First-principles data

We ran DFT (LDA) on IrNi2Ag [R-3m] and found that its average DOS within approximately ±0.2 eV of the Fermi level is 1.290 states/eV per atom and its mean carrier speed at the Fermi energy is 2.618 10⁵ m/s.
When WVS3Se [P3m1] is calculated with rVV10, the average DOS within approximately ±0.2 eV of the Fermi level is 0.330 states/eV per atom, the degree of spin polarisation around EF is -62.09 %, the Voigt–Reuss–Hill shear modulus is 32.04 GPa, the E_Hill is 80.32 GPa, the single-crystal elastic constant C11 is 186.3 GPa and the single-crystal elastic constant C12 is 47.71 GPa.
We ran DFT-PBEsol on ZrPd2Mg [Fm-3m] and found that its minimum optical phonon frequency ω_min at the Γ point (imaginary modes negative) is 91.44 cm^-1.
We ran DFT-r2SCAN on Hf2Ti3Ir [R-3m] and found that its cell volume per atom is 18 Å^3/atom.
We ran DFT-PBEsol on Zr8Pt2AgAu [I4/mmm] (-2.4% biaxial strain in the (100) plane) and found that its average DOS within approximately ±0.4 eV of the Fermi level is 0.666 states/eV per atom, its E_strained − E_unstrained is 13.18 meV atom⁻¹ and its ⟨σ∥⟩ (tension positive) is -4.546 GPa.
We ran optB88-vdW on Mn2CoSn [F-43m] (-2% biaxial strain in the (111) plane) (remark: doubtful: the run may have ended in a false, metastable or unconverged electronic or spin state) and found that its degree of spin polarisation around EF is -56.50 % and its largest on-site spin moment is 3.195 μ_B.
Experimentally, PbO2 (P42/mnm) has a volume of 13.88 Å³/atom (diffraction). We ran SevenNet-l3i5 (machine-learned potential) on pyrite-type PbO2 and found that its cell volume per atom is 13 Å^3/atom.
We ran DFT-PBEsol on LiScTe2 [P-3m1] and found that its electron effective mass is 0.47 mₑ.
We ran DFT-r2SCAN on In3GaP3As [Pm] (at 2 GPa) and found that its cell volume per atom is 24 Å^3/atom.
When Cs2MoO2S2 [C2/c] (-3.6% biaxial strain in the (001) plane, other dimensions held) is calculated with vdW-DF, the E_strained − E_unstrained is 13.64 meV atom⁻¹ and the ⟨σ∥⟩ (tension positive) is -2.241 GPa.
We ran SevenNet-0 (machine-learned potential) on ordered Ba0.5Sr0.5O2 [Cmmm] and found that its cell volume per atom is 16 Å^3/atom.
We ran DFT-HSE06 on WMoCrC3 [P-6] and found that its minimum optical phonon frequency ω_min at the Γ point (imaginary modes negative) is 233.1 cm^-1.
Experiment gives Ti3Al (P63/mmc) a band gap of 0 eV (metallic, no gap). When Ti3Al [P63/mmc] is calculated with HISS, the computed E_gap is 0.0 eV.
We ran DFT-r2SCAN on FrRuF6 [R-3] (remark: doubtful) and found that its electron effective mass is 6.14 mₑ.
We ran SCAN on ZrVB4 [P6/mmm] (1 + 1 superlattice) and found that its cell volume per atom is 9 Å^3/atom.
We ran SevenNet-0 (machine-learned potential) on SrHgF4 [P4/mmm] and found that its minimum optical phonon frequency ω_min at the Γ point (imaginary modes negative) is -65.16 cm^-1.